DFT results

crystal, symmetry, system, functional, remark, result, observed
Bi2TeI, R-3m, -, r²SCAN+D4, -, calculated largest Eg near the Fermi energy 0.215 eV; calculated occupied-unoccupied gap 0.215 eV, -
BiSbSeTe₂, -, "neutral Se-on-Sb antisite defect in a sheet, supercell of 20 atoms", DFT-HSE06, "doubtful: a missing or small moment may come from starting with too little spin, or none", calculated largest Eg near the Fermi energy 0.382 eV; calculated occupied-unoccupied gap 0.000 eV; total spin moment per cell 0.000 Bohr magnetons; highest spin moment of any atom 0.000 Bohr magnetons, -
Na3OCl, Pm-3m, "neutral Cl vacancy, 40-atom cell", DFT (LDA), -, calculated largest Eg near the Fermi energy 1.701 eV; calculated occupied-unoccupied gap 0.000 eV, -
KLi₄NbO₅, P1̄, -, r²SCAN+rVV10, -, calculated largest Eg near the Fermi energy 4.512 eV; calculated occupied-unoccupied gap 4.512 eV, -
AgCu7O4, R-3m, "neutral Cu vacancy (site 2 of 3), 24-atom cell", PBE+D3(BJ), -, calculated largest Eg near the Fermi energy 0.687 eV; calculated occupied-unoccupied gap 0.000 eV, -
HfZrSn2S4Se4, P3m1, -, rev-vdW-DF2, -, calculated largest Eg near the Fermi energy 0.498 eV; calculated occupied-unoccupied gap 0.498 eV, -
NaLiC2, Imm2, "Be substituting for Li, 1 in 8", HSE06@PBE, -, calculated largest Eg near the Fermi energy 3.161 eV; calculated occupied-unoccupied gap 0.614 eV; total spin moment per cell 0.996 Bohr magnetons; highest spin moment of any atom 0.067 Bohr magnetons, -
ordered W₀.₄Mo₀.₆S₀.₆Se₁.₄, Cm, -, DFT-PBEsol, -, calculated largest Eg near the Fermi energy 0.897 eV; calculated occupied-unoccupied gap 0.897 eV, -
Mg4AsCl5, P31m, "Te substituting for Cl (site 2 of 2), 1 in 15", PBE0@PBE, doubtful, calculated largest Eg near the Fermi energy 2.249 eV, -
AlLaO₃, Imma, "Ce at the La position, doped with 25% cerium", TASK, -, calculated largest Eg near the Fermi energy 4.066 eV, undoped AlLaO3 (amorphous): band gap = 5.6 eV
Cd₂S₂SeZn, P3m1, -, DFT-PBEsol, -, calculated largest Eg near the Fermi energy 0.649 eV; calculated occupied-unoccupied gap 0.649 eV, -
Cl₆CsRbSn, F4̄3m, "neutral vacancy on the Sn sublattice, supercell of 36 atoms", DFT-PBEsol, -, calculated largest Eg near the Fermi energy 0.943 eV; calculated occupied-unoccupied gap 0.943 eV, -
SSeW, P3̄m1, "As at the Se position, 1 out of 8", GFN1-xTB (tight binding), -, calculated largest Eg near the Fermi energy 0.862 eV; calculated occupied-unoccupied gap 0.000 eV, "SSeW (P3m1): optical gap = 1.9 eV (film, 1 layer, 0 K, photoluminescence)"
B3 OZn, -, "neutral vacancy on the O sublattice, supercell of 32 atoms", PBE0, -, calculated largest Eg near the Fermi energy 3.397 eV; calculated occupied-unoccupied gap 3.397 eV, "undoped OZn (zinc blende, F-43m): band gap = 3.27 eV"
Ga2SeS, R3m, "Cd substituting for Ga (next to 1 Ga and 3 S), 25% Cd", DFT (LDA), -, calculated largest Eg near the Fermi energy 0.292 eV; calculated occupied-unoccupied gap 0.000 eV, -
antifluorite Li2Se, Fm-3m, -, MS2, -, calculated largest Eg near the Fermi energy 3.422 eV; calculated occupied-unoccupied gap 3.422 eV, -